Within r2SCAN+U fit to orders, Monte Carlo, KCoO2 (P3121) is found to have a Néel temperature by the fit to orders of 604 K.
Within r2SCAN+rVV10, K₂Ag₂SiS₄ (Ibam) is found to have a volume of 25.1 Å³ per atom.
RbKV₂H₆ (P-6m2) was studied in r2SCANh, where its net moment equals 0.00 μB per atom.
Within r2SCAN+rVV10, Tl₂Ag₂TeS (Pmc2₁) is found to have a bulk modulus of 40 GPa.
FeAl₃O₆ (R3) was studied in r²SCAN, where its net moment equals 0.00 μB per atom.
CsCuZn2Se3 (Ama2) was studied in HSE, where its calculated band gap equals 1.23 eV.
Ti₃W₂Si₃ (P6₃/mcm) was studied in GGA-PBE, where its volume equals 15.3 Å³ per atom.
Na2LiSn (F-43m) was studied in derived from the RPA on formation and cohesion (on PBEsol's orbitals), where its formation energy per Na atom by the RPA equals -0.44 eV.
caesium hexafluorohafnate (Fm-3m) was studied in HSE, where its calculated least direct gap equals 9.50 eV.
Mn6Ni16Si7 (Fm-3m) was studied in r²SCAN, where its volume equals 11.6 Å³ per atom. Measurements on Mn6Ni16Si7 (Fm-3m) find a volume of 11.96 Å³/atom (diffraction).
Within r²SCAN, C15 TaCo2 (Fd-3m) is found to have a shear modulus of 101 GPa and a Young's modulus of 264 GPa.
Within r²SCAN, LiBa₄AsSe₃ (P6₃/mmc) is found to have a volume of 33.6 Å³ per atom.
MnCrGeO₆ (C2/m) was studied in r2SCAN+U (remark: the magnetic order is undecided), where its net moment equals 0.00 μB per atom.
CsClO₄·H₂O (P2₁) was studied in HSE, where its calculated least direct gap equals 7.59 eV.
Within BEEF-vdW against the same mixture, Be3Ga2B2S9 (P1) (compare: mixture) is found to have an energy in BEEF-vdW above the mixture of its competing phases of 50 meV per atom.
Within HSE, KSr₂Tl (Fm-3m) is found to have a calculated least direct gap of 0.21 eV.
Within r²SCAN, MnCo₂Ru (F-43m) is found to have a density of 9.05 g/cm³, a cohesive energy of 4.68 eV/atom and a states at Fermi level of 0.52 per eV per atom.
Within r²SCAN, CoTh₂N₃ (Immm) is found to have an energy of formation of -1.43 eV per atom.
LaNi₈ (R-3m) was studied in r²SCAN, where its volume equals 13.3 Å³ per atom.
Within r2SCAN+rVV10, Tl3La2Br12Cl3 (R32) is found to have a net moment of 0.00 μB per atom.
Within r2SCAN+rVV10, FrAgAt₂ (I-4m2) is found to have an energy of formation of -0.83 eV per atom.
Ba₃P₁₄ (P-1) was studied in r2SCAN+rVV10, where its calculated band gap equals 1.50 eV.
SmZn₃ (Pnma) was studied in GGA-PBE (remark: 4f moments left out), where its net moment equals 0.00 μB per atom.
Within r²SCAN, cesium beryllium borate fluoride (R32) is found to have a volume of 13.6 Å³ per atom. As measured, CsBe2(BO3)F2 (R32) has a volume of 13.58 Å³/atom (293 K, diffraction).